Calculated properties

formula; symmetry; case; functional; remark; result; measured
hollandite TiO2; No. 87; -; HSE06; -; volume per atom 12.7 Å³ per atom; TiO2 (P42/mnm): volume = 10.40 Å³/atom (diffraction)
HgGa4Sb4Te; No. 160; (11-20) slab; DD-RSH-CAM, as a correction to r²SCAN+rVV10; -; "DD-RSH-CAM electron affinity 4.10 eV; DD-RSH-CAM ionization energy (IE) of the lowest-energy facet 4.78 eV"; -
Pd4AuIn; No. 12; -; r²SCAN+rVV10; -; E_form -0.36 eV atom⁻¹; -
CsGdHgTe3; No. 63; (010) slab; band alignment (HSE06, as a correction to r²SCAN+rVV10); -; "minimum band offset relative to InP (HSE06) -2.42 eV; HSE06 valence band offset (hole barrier) from InP at the most stable surface -2.42 eV; ΔEc relative to InP (HSE06, most stable surface) 2.73 eV"; -
BaMg5Hg2; Immm; interstitial H; r2SCAN; in a cell of 16 atoms; "binding energy of a single interstitial H atom 0.41 eV; excess volume of the cell with one added H atom over the pristine cell 0.8 Å3"; -
SnTe; R3m; -; the study of doping limits (r²SCAN, against HSE06's band edges); -; "depth of the n-type pinning level below the bottom of the conduction band 0.388 eV; VBM-referenced Fermi energy at the hole-doping limit -0.71 eV"; -
ordered MgTe0.25Se0.75; No. 160; -; r2SCAN; -; net magnetic moment μ 0.00 μ_B/atom; -
Ba2NbS4; No. 139; -; r2SCAN; -; calculated electronic band gap 0.00 eV; -